Simulation summary

crystal; symmetry; system; theory; remark; result; expt.
orthorhombic AuTe₂Cl; Cmcm; -; PBE+D3(BJ); doubtful; density of electronic states g(E) within roughly 0.2 eV on either side of the Fermi level 0.120 states/eV per atom; -
tellurium-I; -; +1.5% shear strain between [1-100] and [11-20]; PBE+D3(BJ); -; "E(ε) − E(0) 0.480 meV atom⁻¹; σ_shear 0.322 GPa"; -
GaAlNSb; P3m1; on the lattice of InAlNSb; r2SCAN+SOC; -; density of electronic states g(E) within roughly 0.2 eV on either side of the Fermi level 0.275 states/eV per atom; -
monoclinic Ba₃Al₂ZrO₈; Cm; on the lattice of Ba3Al2TiO8; PBE+U; -; hole effective mass mh* harmonically averaged over directions 2.829 m₀; -
rhombohedral TaNbFe₄In₂; R3̄m; -; MACE-MPA-0 (machine-learned potential); without LO-TO splitting; highest optical phonon frequency at Γ 223 cm⁻¹; -
cubic niobium nitride; -; -; CHGNet 0.3.0 (machine-learned potential); doubtful: the cell's symmetry or starting geometry may have kept it from a lower structure; V/N 11.0 A^3/atom; volume = 10.57 Å³/atom (diffraction)
PbBr₂ (lead bromide); -; two-dimensional structure; BLYP; -; E_vac − E_VBM 6.74 eV; -
orthorhombic Al₅N₂P₃; Imm2; -; MACE-MPA-0 (machine-learned potential); -; "shear modulus (VRH average) 48.74 GPa; Young's modulus (Voigt–Reuss–Hill average) 126.8 GPa"; -
InGaAl2O6; R3; +1% uniaxial strain along [0001]; r2SCAN; -; strain averaged over the two transverse directions -0.204 %; -
orthorhombic ordered Ta₀.₅Nb₀.₅P; Pmm2; -1% biaxial strain in the (001) plane; PET-OMAD-S (machine-learned potential); -; "E(ε) − E(0) 3.427 meV atom⁻¹; mean biaxial stress (tension positive) -3.506 GPa"; -
rutile magnesium fluoride; -; -1.5% biaxial strain in the (001) plane; GW (G₀W₀@PBE); -; calculated band gap Eg 11.23 eV; unstrained MgF2 (P42/mnm): optical gap = 11.8 eV (single crystal)
monoclinic CoAuAl; Pm; at 2.5 GPa; CHGNet 0.3.0 (machine-learned potential); -; V/N 14.3 A^3/atom; -